DFT results

formula; space group; system; method; remark; result; lab value
V2STe2; P3m1; -; optB86b-vdW; -; "mean density of states in a window of roughly ±0.4 eV centred on EF 0.732 states/eV per atom; largest atomic spin magnetic moment 1.206 μB"; -
CdZnSSe; P3m1; +1% biaxial strain in the (0001) plane; PET-OMat-S (machine-learned potential); without LO-TO splitting; top zone-centre optical mode 259 cm⁻¹; -
Ba2SrTi3O9; Pmm2; -; rigid-ion Morse (force field); doubtful; volume per atom 12.6 Å³ per atom; -
YScIn2O6; P-3m1; -; DFT-PBE; -; electron effective mass 0.33 m₀; -
C11b Cr2Al; I4/mmm; -1% uniaxial strain along [110]; CHGNet 0.3.0 (machine-learned potential); -; "energy relative to the unstrained structure 0.467 meV/atom; axial stress under uniaxial loading (tensile positive) -1.137 GPa"; -
strontium nickel molybdate; I4/m; -; DFT (r2SCAN); -; "lattice parameter along the a axis 5.539 Å; unit-cell parameter c 7.923 Å; density 5.819 g/cm3; mean distance to the closest neighbouring atom 2.068 Å; shortest Sr nearest-neighbour distance 2.616 Å; distance from Sr to its farthest first-shell neighbor 2.968 Å"; a = 5.549, c = 7.896 Å (diffraction)
ZrSiC2; R3m; -; DFT-PBEsol; -; E_f 0.03 eV/atom; -
Ta2NbN3; P-6m2; -; DFT-PBEsol; -; mean density of states in a window of roughly ±0.2 eV centred on EF 0.055 states/eV per atom; -
niobium metal; Im-3m; (001) plane strained biaxially by +2%; DFT-PBE; doubtful; energy relative to the unstrained structure 9.544 meV/atom; -
Ta2WMoAl12; Pmmm; sheared by +4.5% between the [001] and [010] axes; DFT (LDA); doubtful; mean density of states in a window of roughly ±0.4 eV centred on EF 0.377 states/eV per atom; -
Zn2SSe; R3m; -; PBE+D3(BJ); -; "modulus of rigidity (Hill average) 29.81 GPa; VRH Young's modulus 78.19 GPa; single-crystal elastic constant C11 116.7 GPa; single-crystal elastic constant C12 48.73 GPa; single-crystal elastic constant C13 41.39 GPa"; -
Pt2InAs; Pmn2_1; -; DFT (LDA); -; mean density of states in a window of roughly ±0.2 eV centred on EF 0.289 states/eV per atom; -
CuAu-I GaAlAs2; -; -1% uniaxial deformation along [001]; PW91; -; calculated energy band gap 1.14 eV; -
Ta3NbN4; C2; sheared by +1.12% between the [010] and [100] axes; DFT (r2SCAN); doubtful; electron effective mass 0.52 m₀; -
KLaAl2As2; Pm; -; HSE06@PBE; doubtful: the step to a band edge, which was taken from another method's bands, may not hold here; calculated energy band gap 0.43 eV; -
TaWRu3Co3; P4mm; -1.5% biaxial strain in the (001) plane; optB88-vdW; -; calculated energy band gap 0.00 eV; -
Pt2Ge3; Pnma; -; DFT (r2SCAN); -; "lattice parameter along the a axis 16.37 Å; lattice constant b 3.468 Å; unit-cell parameter c 6.205 Å; density 11.46 g/cm3; mean distance to the closest neighbouring atom 2.502 Å; shortest Ge nearest-neighbour distance 2.494 Å"; -
InGaP2; R-3m; -; DFT-PBEsol; without LO-TO splitting; top zone-centre optical mode 257 cm⁻¹; InGaP2 (alloy, F-43m): highest zone-centre phonon = 372 cm⁻¹ (infrared transmission)
Li2TaSbO6; R3; at a pressure of 9 GPa; HSE06@PBE; -; calculated direct band gap 5.353 eV; -
cubic lead titanium oxide; -; relaxed from Pmmm; SCAN; -; calculated energy band gap 1.98 eV; -
Ba2HfZrO6; P4/mmm; -; DFT-PBE; -; volume per atom 15.1 Å³ per atom; -
manganese selenate; Cmcm; collinear AFM, moments changing sign from one (001) plane to the next; MS2; -; net magnetization 0.00 μB/atom; -
YLuSbBi; R3m; -; MACE-MPA-0 (machine-learned potential); -; "modulus of rigidity (Hill average) 32.09 GPa; VRH Young's modulus 80.92 GPa; single-crystal elastic constant C11 96.98 GPa; single-crystal elastic constant C12 31.25 GPa; single-crystal elastic constant C13 41.76 GPa; single-crystal elastic constant C33 84.46 GPa"; -
MnCu6Fe2F18; P321; -; PBE+U; -; "lattice parameter along the a axis 9.048 Å; unit-cell parameter c 4.839 Å"; -